DFT results

r²SCAN+rVV10 gives Cs4P3 (Cmcm, no. 63) a volume of 36.5 Å³ per atom.
r²SCAN+rVV10 gives P3N3Br3F3 (Cmc21, no. 36) a volume of 19.7 Å³ per atom. In the lab, P3N3Br3F3 (Cmc21) shows a volume of 21.12 Å³/atom (diffraction).
r²SCAN+rVV10 gives Fr2NaYCl6 (Fm-3m, no. 225) a volume of 30.6 Å³ per atom.
DFT (r2SCAN) predicts that Na5PuO4 (C2/m, no. 12) has a volume of 16.8 Å³ per atom.